At the PBE0 level, monoclinic B₃KO₉Zn₄ (#13) (at the r2SCAN geometry) shows a computed minimum direct energy gap of 5.53 eV.
According to G0W0@PBE, Sn2Ta2O7 (Fd-3m) (on the r2SCAN structure) has a computed minimum direct energy gap of 2.65 eV.
According to r2SCAN+rVV10, rock-salt SrS (Fm-3m) has a computed minimum direct energy gap of 3.33 eV. As measured, it has a smallest direct gap of 4.83 eV (NaCl structure, 2 K, at X).
According to r2SCANh, half-Heusler hafnium nickel tin has a computed minimum direct energy gap of 1.78 eV.
According to vdW-DF-cx, monoclinic GeIn₂Li₂S₆ (#9) has a computed minimum direct energy gap of 1.95 eV. In experiments on GeIn2Li2S6 (Cc), the band gap is 3.45 eV.
According to CAM-B3LYP, rock-salt CrN (Fm-3m) (on the r2SCAN structure) has a computed minimum direct energy gap of 4.50 eV.
At the mBJ level, orthorhombic Cs₂HgSe₂ (#55) (at the r2SCAN+rVV10 geometry) shows a computed minimum direct energy gap of 2.92 eV. In the lab, Cs2HgSe2 (Pbam) shows an optical gap of 3.0 eV (at an unstated temperature, by diffuse reflectance, on a powder).
At the CAM-B3LYP level, hexagonal cesium arsenide (Cs₃As) (#185) (at the r2SCAN+rVV10 geometry) shows a computed minimum direct energy gap of 2.92 eV.